First-principles data

Q: What does AM05 give for PbAl₂TiO₆ in P4/mmm, #123 (remark: doubtful: it includes the strain energy of another functional's geometry)?
A: The enthalpy of formation is -2.34 eV per atom.

Task: estimate the PET-OMat-S (machine-learned potential) result for hexagonal Ni₂In (at 2 GPa).
Answer: mean atomic volume 13.8 A^3/atom
When Ni2In (P63/mmc) at ambient pressure is measured, the volume is 12.97 Å³/atom (diffraction).

Q: What does LAK give for Hf₃ZrCN₃ in Pmm2, #25 (remark: doubtful: it includes the strain energy of another functional's geometry)?
A: The enthalpy of formation is -1.66 eV per atom.

Q: What does GGA-PBEsol give for AsTe in Fm-3m (+1% biaxial strain in the (001) plane, other dimensions held) (remark: without LO-TO splitting)?
A: The highest Γ-point phonon frequency is 146 1/cm.

Q: What does CHGNet 0.3.0 (machine-learned potential) give for FeZnSSe in Cm, #8?
A: The mean atomic volume is 21.6 A^3/atom.

Q: What does GGA-PBEsol give for In₅P₂Sb₃ in Imm2, #44 (+2% uniaxial strain along [010])?
A: The strain energy is 2.479 meV per atom and the axial stress under uniaxial loading (tensile positive) is 1.296 GPa.

Q: What does GGA-PBEsol give for CdZnO₂ in P-4m2, #115?
A: The a-axis lattice constant is 3.366 angstrom, the c-axis lattice parameter is 4.906 angstrom, the calculated density is 6.268 g cm⁻³ and the mean NN distance is 2.036 angstrom.

Task: estimate the LDA result for Mg₂ScGa₃O₈ in Cm, #8 (+1.5% biaxial strain in the (001) plane) (remark: doubtful).
Answer: hole effective mass (harmonic mean over directions) 1.092 m0

Task: estimate the HSE result for InN in P6₃/mmc, #194.
Answer: theoretical band-gap energy 0.42 eV
Experiment gives InN (wurtzite, P63mc) a band gap of 0.69 eV (0 K).

Task: estimate the SevenNet-l3i5 (machine-learned potential) result for Ga₃ScO₆ in R3, #146.
Answer: enthalpy of formation -2.22 eV per atom

Task: estimate the AM05 result for RbCaBr₂I in Pmma, #51.
Answer: CBM effective mass 0.34 m0

Q: What does rigid-ion Morse (force field) give for SnSi₂O₆ in C2, #5 (+1% uniaxial strain along [001])?
A: The mean atomic volume is 14.9 A^3/atom.